Task: estimate the r2SCAN result for tetragonal Y5Ru4Pd [P4/mmm].
Answer: C11 206 GPa, C12 68.1 GPa, C13 70.9 GPa, C33 197 GPa, C44 37.6 GPa and C66 38.6 GPa

Task: estimate the r2SCAN result for monoclinic BaMgZn [C2/m].
Answer: C11 33.2 GPa, C12 20.9 GPa, C13 14.0 GPa, C22 44.5 GPa, C23 14.5 GPa and C33 40.1 GPa

Q: What does r2SCAN give for monoclinic MgBe2S3 [Cc]?
A: The C46 is -13.5 GPa.

Task: estimate the r2SCAN result for α-molybdenum disilicide.
Answer: C11 420 GPa, C12 115 GPa, C13 93.6 GPa, C33 541 GPa, C44 213 GPa and C66 204 GPa
When it is measured, the C11 is 417 GPa, the C12 is 104.2 GPa, the C13 is 83.8 GPa, the C33 is 514 GPa (C11b, single crystal, 0 K values), the C44 is 204.2 GPa and the C66 is 193.6 GPa.

Task: estimate the r2SCAN result for tetragonal Hf5BN4 [I4/m].
Answer: C11 512 GPa, C12 129 GPa, C13 114 GPa, C33 559 GPa, C44 165 GPa and C66 173 GPa

Q: What does r2SCAN give for triclinic Zn3Ta14S24 [P1]?
A: The C45 is -0.7 GPa, the C46 is 0.3 GPa and the C56 is 3.0 GPa.

Task: estimate the r2SCAN result for monoclinic SrPt(PO4)2 [C2/c].
Answer: C44 59.6 GPa, C55 38.2 GPa, C66 52.3 GPa, C15 13.2 GPa, C25 15.0 GPa and C35 13.1 GPa

Task: estimate the r2SCAN+rVV10 result for triclinic C12H16FNO4 [P-1].
Answer: C45 -3.8 GPa, C46 -0.3 GPa and C56 1.4 GPa

Q: What does r2SCAN+rVV10 give for tetragonal Ba2La2Sb2O [I4/mmm]?
A: The C11 is 100 GPa, the C12 is 35.9 GPa, the C13 is 32.3 GPa, the C33 is 61.4 GPa, the C44 is 18.8 GPa and the C66 is 36.1 GPa.

Task: estimate the r2SCAN+rVV10 result for triclinic C9H10N4S2 [P-1].
Answer: C44 9.5 GPa, C55 4.2 GPa, C66 6.4 GPa, C14 0.1 GPa, C15 2.2 GPa and C16 -0.6 GPa

Task: estimate the r2SCAN+rVV10 result for α-copper(II) hypophosphite.
Answer: C11 36.9 GPa, C12 15.2 GPa, C13 12.6 GPa, C22 38.3 GPa, C23 11.7 GPa and C33 53.6 GPa

Q: What does r2SCAN give for tetragonal La2Cu4AlSi3 [P-4m2]?
A: The C11 is 198 GPa, the C12 is 44.1 GPa, the C13 is 82.4 GPa, the C33 is 157 GPa, the C44 is 86.6 GPa and the C66 is 61.0 GPa.